DFT results

formula; space group; system; method; remark; result; experiment
zinc blende GaP; F-43m, cubic; -; PBEsol+D3; -; V/N 20 A^3/atom; volume 20.24 Å³/atom (diffraction)
GaScMgO4; Imma, orthorhombic; neutral vacancy on the Ga sublattice (VGa), simulation box of 28 atoms; r²SCAN; -; "net spin magnetic moment per cell 3.001 μ_B; maximum site-projected spin moment 0.432 μ_B"; -
GaAl3Sb4; R3m; (11-20) surface, 10.9 Å film; PBEsol; -; "nearest-neighbor distance averaged over all atoms 2.651 Å; film thickness measured between the outermost atomic centers 9.262 Å; separation of the closest pair of atoms 2.621 Å"; -
TaAlCSi; R3m, rhombohedral; Sb at the Si position (SbSi), 1 of 7 replaced; revTPSS; doubtful: it includes the strain energy of another functional's geometry; ΔE_sub 0.5 eV; -
tetradymite-type Sb2SeTe2; -; freestanding sheet, number of layers: 1; HSE06; -; calculated bandgap 1.0 eV; bulk Sb2SeTe2 (R-3m): band gap 0.34 eV (296 K, optical transmission)
NiFeMn2; P4/mmm, tetragonal; -; PBEsol; -; ΔH_f 0.1 eV/atom; -
ZrHfPbSrO6; R3m, rhombohedral; -; SevenNet-0 (machine-learned potential); -; V/N 15 A^3/atom; -
NiAs-type ZrTe; -; (11-20)-oriented surface, d_slab = 5.6 Å; PET-OMAD-S (machine-learned potential); -; E_surf 1.0 J/m2; -